First-principles data

Q: What does r2SCAN with spin–orbit coupling give for hole-type charge carriers in LN-type zinc metastannate?
A: The highest power factor over relaxation time (300 K) is 22 ×10¹⁰ W/(m K² s), the highest power factor over relaxation time (600 K) is 35 ×10¹⁰ W/(m K² s) and the highest power factor over relaxation time (900 K) is 38 ×10¹⁰ W/(m K² s).

Q: What does r2SCAN meta-GGA give for K2Zn3(SeO3)4 (space group C2/c) (remark: without LO-TO splitting)?
A: The highest zone-center phonon is 825 cm⁻¹.

Q: What does r2SCAN meta-GGA give for YNiIn2 (space group Cmcm)?
A: The thermal pressure at 300 K (a) is 3.8 MPa/K, the thermal pressure at 300 K (b) is 3.1 MPa/K and the thermal pressure at 300 K (c) is 3.8 MPa/K.

Task: estimate the r2SCAN meta-GGA result for SrScIrO6 (space group P312) (at 300 K).
Answer: frequency below which heat is carried (50%) 53 cm-1 and frequency below which heat is carried (90%) 155 cm-1

Task: estimate the r2SCAN+rVV10 result for CsC3N3Se3 (space group C2/c).
Answer: vibrational free energy (50 K) 74 meV/atom, vibrational free energy (100 K) 68 meV/atom, vibrational free energy (200 K) 46 meV/atom, vibrational free energy (298 K) 15 meV/atom, vibrational free energy (600 K) -115 meV/atom and vibrational free energy (1000 K) -342 meV/atom

Task: estimate the r2SCAN with spin–orbit coupling result for Sr2Zn2Sb2O (space group P63/mmc) (remark: The undoped crystal's own electrons and holes change the coefficient by 10 μV/K or more up to 10¹⁸ per cm³ at 900 K, and the second set's often at heavier doping and lower temperature too. Those values hang on the gap, and on giving electrons and holes the same relaxation time. r2SCAN usually makes a gap too narrow. HSE06 gives these bands a gap of 0.94 eV).
Answer: undoped Seebeck coefficient (600 K) -12 μV/K and undoped Seebeck coefficient (900 K) -67 μV/K

Task: estimate the r2SCAN+rVV10 result for ordered Hg0.5Cd0.5Te (space group R3m).
Answer: compliances at 0 K (S11 + S12) 13.7 1/TPa, compliances at 0 K (S13) -5.92 1/TPa and compliances at 0 K (S33) 19.9 1/TPa

Task: estimate the r2SCAN meta-GGA result for STO (space group P4mm).
Answer: powder d 7.23 pm/V, largest d with pump and harmonic polarised alike 11.8 pm/V and Miller ratio 0.078 pm/V

Experimentally, LiNiPO4 (Pnma) has an optical gap of 5.1 eV (powder, main absorption edge in diffuse reflectance).
Task: estimate the r2SCAN+U result for lithium nickel phosphate (space group Cmcm).
Answer: calculated band gap 3.80 eV

Task: estimate the HSE06 hybrid DFT result for CsNdTe2 (space group R-3m).
Answer: undoped conductivity over relaxation time (900 K) 9.4e-05 ×10¹⁸ per Ω m s

Q: What does r2SCAN meta-GGA give for Sr3LaRhO6 (space group R-3c) (at 600 K)?
A: The cubic forces at classical thermal displacements percent of harmonic is 21, the four phonon percent of heat carrying phonons scattering is 10 and the tunnelling percent of conductivity is 27.

Q: What does r2SCAN meta-GGA give for monoclinic strontium orthosilicate?
A: The rms displacement along one axis at 0 K (Sr) is 0.041 Å, the rms displacement along one axis at 0 K (Si) is 0.041 Å and the rms displacement along one axis at 0 K (O) is 0.061 Å.

Q: What does HSE06 with spin–orbit coupling give for hole-type charge carriers in Te2SO7 (space group Pmn2_1)?
A: The Seebeck coefficient at 900 K (doping 1e+18 per cm³) is 754 μV/K, the Seebeck coefficient at 900 K (doping 1e+19 per cm³) is 556 μV/K, the Seebeck coefficient at 900 K (doping 1e+20 per cm³) is 359 μV/K and the Seebeck coefficient at 900 K (doping 1e+21 per cm³) is 170 μV/K.

Q: What does r2SCAN+U+rVV10 and HSE06 give for RbCrCl3 (space group C2/c)?
A: The highest polar longitudinal frequency is 341 cm-1.

Task: estimate the r2SCAN meta-GGA result for Ba3AlHO4 (space group Pnma).
Answer: electron Frohlich coupling 4.69, electron polaron binding 273 meV, electron polaron mass 6.5 m_e, hole Frohlich coupling 6.87 and mean longitudinal polar phonon 54 meV

Q: What does r2SCAN meta-GGA give for CaZnO2 (space group Pna21)?
A: The elastic constant (C11) is 145 GPa, the elastic constant (C12) is 117 GPa, the elastic constant (C13) is 85.7 GPa, the elastic constant (C22) is 148 GPa, the elastic constant (C23) is 98.9 GPa and the elastic constant (C33) is 78.5 GPa.

Q: What does r2SCAN meta-GGA give for Li9NS3 (space group Pm-3m)?
A: The highest phonon frequency is 592 cm-1, the mean phonon frequency is 330 cm-1, the Debye temperature of the mean phonon frequency is 634 K, the widest phonon gap is 0 cm-1, the zero point energy is 61.5 meV/atom and the isochoric specific heat at 298 K is 1.50 J/(g K).

Q: What does r2SCAN+U give for Zn2Mo3O8 (space group P6_3mc)?
A: The elastic constant (C11) is 361 GPa, the elastic constant (C12) is 147 GPa, the elastic constant (C13) is 121 GPa, the elastic constant (C33) is 253 GPa and the elastic constant (C44) is 49.3 GPa.

Task: estimate the r2SCAN+rVV10 and r2SCAN result for ordered Sn0.5Ge0.5Se (space group Pmc2_1).
Answer: elastic constant (C11) 81.5 GPa, elastic constant (C12) 32.2 GPa, elastic constant (C13) 12.3 GPa, elastic constant (C22) 36.5 GPa, elastic constant (C23) 14.5 GPa and elastic constant (C33) 54.6 GPa

Q: What does HSE06 with spin–orbit coupling give for holes in Cd5TeS4 (space group I-4m2)?
A: The Seebeck coefficient at 900 K (doping 1e+18 per cm³) is 700 μV/K, the Seebeck coefficient at 900 K (doping 1e+19 per cm³) is 504 μV/K, the Seebeck coefficient at 900 K (doping 1e+20 per cm³) is 309 μV/K and the Seebeck coefficient at 900 K (doping 1e+21 per cm³) is 111 μV/K.

Task: estimate the r2SCAN+U result for Rb2NaMnF6 (space group I4/mmm) (at 300 K).
Answer: frequency below which heat is carried in 100 nm grains (50%) 59 cm-1 and frequency below which heat is carried in 100 nm grains (90%) 245 cm-1

Q: What does r2SCAN meta-GGA give for AgGa5Se8 (space group C2) (at 600 K)?
A: The cubic forces at classical thermal displacements percent of harmonic is 26, the four phonon percent of heat carrying phonons scattering is 23 and the tunnelling percent of conductivity is 12.

Q: What does r2SCAN+rVV10 give for BaGaAlS4 (space group P4/nbm) (at 300 K)?
A: The median speed (heat carriers along the worst direction) is 1.6 km/s and the median lifetime (heat carriers along the worst direction) is 17 ps.

Q: What does r2SCAN+rVV10 give for CdIn2Se4 (space group P-42m) (at 600 K)?
A: The lattice thermal conductivity is 1.9 W/(m K), the isotopically pure lattice thermal conductivity is 1.9 W/(m K), the lattice thermal conductivity in 100 nm grains is 1.4 W/(m K), the lattice thermal diffusivity is 1.3 mm²/s, the isochoric heat capacity is 1.43 MJ/(m³ K) and the heat capacity weighted anharmonic linewidth percent of frequency is 2.7.

Q: What does r2SCAN+rVV10 and r2SCAN give for HgCd2Te3 (space group Cc)?
A: The mean electronic permittivity is 9.21.

Q: What does HSE06 with spin–orbit coupling give for conduction electrons in Ag2HgSnSe2S2 (space group Fmm2)?
A: The Seebeck coefficient at 900 K (doping 1e+18 per cm³) is -287 μV/K, the Seebeck coefficient at 900 K (doping 1e+19 per cm³) is -176 μV/K and the Seebeck coefficient at 900 K (doping 1e+20 per cm³) is -68 μV/K.

Task: estimate the r2SCAN meta-GGA result for Li3TaO4 (space group P2/c).
Answer: strongest infrared line 251 cm-1, strongest infrared line's intensity 1093 km/mol, total infrared intensity 6169 km/mol and highest polar longitudinal frequency 830 cm-1

Q: What does PBEsol with spin–orbit coupling give for TiIrGa (space group P-62m)?
A: The phonon-limited resistivity at 300 K is 100.0 μΩ cm.

Q: What does r2SCAN+U give for Sr3ScCrO6 (space group R-3c)?
A: The rms displacement along one axis at 0 K (Sr) is 0.038 Å, the rms displacement along one axis at 0 K (Sc) is 0.039 Å, the rms displacement along one axis at 0 K (Cr) is 0.036 Å and the rms displacement along one axis at 0 K (O) is 0.056 Å.

Task: estimate the r2SCAN meta-GGA result for cadmium selenite (space group Pnma).
Answer: rms displacement along one axis at 298 K (Cd) 0.094 Å, rms displacement along one axis at 298 K (Se) 0.084 Å and rms displacement along one axis at 298 K (O) 0.103 Å

Task: estimate the r2SCAN+rVV10 result for rhenium dioxide trifluoride (space group P2_1/c).
Answer: mean phonon frequency (Re) 201 cm-1, mean phonon frequency (O) 507 cm-1 and mean phonon frequency (F) 346 cm-1

Q: What does r2SCAN and r2SCAN+rVV10 give for Bi3AlS6 (space group Cmc2_1)?
A: The largest Pockels coefficient is 9.44 pm/V, the largest n3r is 317 pm/V and the largest n3r over the permittivity along the field is 5.34 pm/V.